Calculated properties

compound & symmetry & system & theory & remark & theoretical direct gap E$_g$,dir [eV] & experiment \\
\hline
Rb4SSe & P4/mmm & - & PBEsol & - & 1.889 & - \\
KCsMg$_2$As$_2$ & P4mm & - & M06-HF & - & 5.528 & - \\
InBAl$_2$Sb$_4$ & I$\bar{4}$ & - & LDA & - & 0.557 & - \\
Ga$_5$Al$_3$Sb$_4$As$_4$ & Amm2 & -1.5% uniaxial strain parallel to [100] & LDA & doubtful: the gap is so narrow that the bands may be crossed or inverted & 0.054 & - \\
CaPdO$_3$ & P6$_3$mc & - & r²SCAN & - & 2.017 & - \\
NaTlCu$_2$Te$_2$ & P$\bar{3}$m1 & - & B1WC & - & 1.603 & - \\
Ca$_2$MgSe$_3$ & P$\bar{3}$m1 & - & evGW0@PBEsol & - & 4.131 & - \\
K₂SeSO₅ & P1, no. 1 & - & evGW0@r2SCAN & - & 7.566 & - \\
In$_3$AlP$_2$As$_2$ & Pmm2 & - & HSE06 & - & 1.275 & - \\
SnBr$_2$ & C2/m & keeping the SnCl$_2$ lattice & HISS & - & 2.488 & unstrained SnBr2 (Pnma): band gap = 3.4 eV (powder, 300 K, diffuse reflectance) \\
GeSi$_5$ & P3m1 & - & TASK & - & 2.226 & - \\
CuAgAl$_2$C$_2$O$_2$Cl$_8$ & P1 & -0.75% uniaxial strain parallel to [010] & HSE06+D3(BJ) & - & 5.475 & - \\
RhAl$_3$S$_6$ & R$\bar{3}$ & +0.8% uniaxial strain parallel to [0001] & DD-RSH-CAM & - & 2.330 & - \\
Ba$_2$La$_2$O$_5$ & C2/m & keeping the Ba$_2$Y$_2$O$_5$ lattice & HSE06 & - & 4.156 & - \\
CaGa2As2 & R-3m & - & evGW@r2SCAN & - & 0.694 & - \\
BaSr2CaSe4 & Cmmm & +1.5% biaxial strain in the (010) plane & HSE06 & - & 2.967 & - \\